We ran PBEsol on CuAu-ordered GaAlAs2 [P-4m2] and found that its shear modulus (Hill average) is 41.11 GPa, its Young's modulus (Hill average) is 103.4 GPa, its Poisson's ratio (Hill average) is 0.257, its Vickers hardness (empirical estimate) is 6.207 GPa and its longitudinal speed of sound in a polycrystal is 5.296 km/s. We ran PET-OMat-S (machine-learned potential) on ScInN2 [P4/mmm] (remark: doubtful) and found that its mean lattice thermal conductivity at 300 K is 12.43 W/(m K), its lattice thermal conductivity across the c axis at 300 K is 13.67 W/(m K), its lattice thermal conductivity along the c axis at 300 K is 9.945 W/(m K) and its mean lattice thermal conductivity at 300 K with a single isotope of each element is 12.44 W/(m K). When Ti2MoRu [P4/mmm] is calculated with PBE, the density of states within about 0.2 eV of the Fermi level is 0.829 states/eV per atom and the mean Fermi velocity is 4.676 10⁵ m/s. We ran PBEsol on delafossite CuAlO2 [R-3m] (at p = 6 GPa) and found that its calculated band gap is 2.06 eV. When Nb2CAs MAX phase [P6_3/mmc] is calculated with r2SCAN, the calculated band gap is 0.00 eV. As measured, it has a band gap of 0 eV (a metal, no gap). We ran PBEsol on NbNi2Al [Fm-3m] and found that its elastic constant C44 is 88.01 GPa, its Poisson's ratio (Hill average) is 0.369, its longitudinal speed of sound in a polycrystal is 6.023 km/s, its transverse speed of sound in a polycrystal is 2.740 km/s and its elastic Debye temperature is 391.1 K. In experiments on it, the Debye temperature is 300 K (Heusler). We ran PET-OMAD-S (machine-learned potential) on Mg4Ag4SbAs3 [P-43m] and found that its formation energy is -0.22 eV per atom. We ran r2SCAN on AgCu2Al [P-3m1] (remark: without LO-TO splitting) and found that its highest zone-center phonon frequency is 323 cm⁻¹. We ran LDA on CuRu3 [P-6m2] and found that its density of states within about 0.2 eV of the Fermi level is 0.694 states/eV per atom and its mean Fermi velocity is 5.314 10⁵ m/s. When BeTe [F-43m] (biaxial ε∥ = +2.25%, (001) plane) is calculated with PBEsol, the density is 5.004 g/cm³, the mean distance to the nearest neighbour is 2.452 Å, the shortest distance from Te to its first shell of neighbours is 2.452 Å, the longest distance from Te to its first shell of neighbours is 2.452 Å and the strain normal to the (001) plane is -1.867 %. In the lab, unstrained BeTe (zincblende, F-43m) shows a density of 5.09 g/cm³ (calculated (X-ray) density). When AlSb is calculated with PBE+D3(BJ), the volume is 29.3 Å³ per atom. In experiments on it, the volume is 28.86 Å³/atom (diffraction). When Lu [P63/mmc] (at 2 GPa) is calculated with PBEsol, the density of states within about 0.2 eV of the Fermi level is 1.580 states/eV per atom, the Drude plasma energy (mean over directions) is 4.588 eV, the Drude plasma energy (in the basal plane) is 3.891 eV, the Drude plasma energy (along c) is 5.733 eV, the resistivity times mean free path, ρλ (mean over directions) is 9.058 10⁻¹⁶ Ω m² and the resistivity times mean free path, ρλ (in the basal plane) is 12.91 10⁻¹⁶ Ω m². When RuIr [P4/mmm] is calculated with PW91, the resistivity times mean free path, ρλ (in the basal plane) is 3.833 10⁻¹⁶ Ω m² and the resistivity times mean free path, ρλ (along c) is 4.052 10⁻¹⁶ Ω m². When rock-salt ScAs [Fm-3m] (-1.2% biaxial strain in the (001) plane) is calculated with r2SCAN, the resistivity at 300 K is 15.9 μΩ cm. As measured, unstrained ScAs (Fm-3m) has a resistivity of 219 μΩ cm (powder, 300 K, four-lead). When LiPF6 [R-3] is calculated with GW (G₀W₀@PBEsol), the calculated smallest direct gap is 13.02 eV. We ran r2SCAN on HfRuPtSi2 [I-4m2] and found that its density of states within about 0.2 eV of the Fermi level is 0.338 states/eV per atom, its shear modulus (Hill average) is 97.82 GPa, its Young's modulus (Hill average) is 254.6 GPa, its elastic constant C11 is 330.8 GPa, its elastic constant C12 is 161.1 GPa and its elastic constant C13 is 139.5 GPa.